Bi<sub>3</sub>SbSe<sub>3</sub> (P2<sub>1</sub>/m, No. 11) | r2SCAN+rVV10 | density: 7.31 g/cm³ | energy above competing phases: 80 meV/atom | cohesive energy: 2.89 eV/atom
K<sub>2</sub>Ti<sub>3</sub>O<sub>7</sub> (P2<sub>1</sub>/m, No. 11) | DFT (r2SCAN) | shear modulus: 43 GPa | Young's modulus: 112 GPa
beta-nickel pyroarsenate | DFT (r2SCAN) | volume: 11.5 Å³ per atom [lab value: Ni2As2O7 (P1): volume = 11.44 Å³/atom (295 K, diffraction)]
BaS<sub>4</sub>O<sub>13</sub> (C2/c, No. 15) | PBE0 | formation energy: -1.55 eV per atom
diruthenium phosphide (Ru<sub>2</sub>P) (Pnma, No. 62) | DFT (r2SCAN) | density: 9.82 g/cm³ | cohesive energy: 5.77 eV/atom | states at Fermi level: 0.473 per eV per atom [lab value: density = 9.855 g/cm³ (x-ray)]
ZnIn<sub>2</sub>SnP<sub>4</sub> (I-42m, No. 121), Mn<sub>In</sub> | the study of a defect (r2SCAN, along one configuration coordinate) | width of the defect's emission band at half its height, at 300 K: 0.20 eV | defect's Huang-Rhys factor: 4.3
BiSc<sub>6</sub>S<sub>4</sub> (Cmcm, No. 63) | DFT (r2SCAN) | formation energy: -1.71 eV per atom
GeAs<sub>2</sub>Se<sub>4</sub> (R-3m, No. 166) | hybrid DFT (HSE06) | calculated least direct gap: 0.89 eV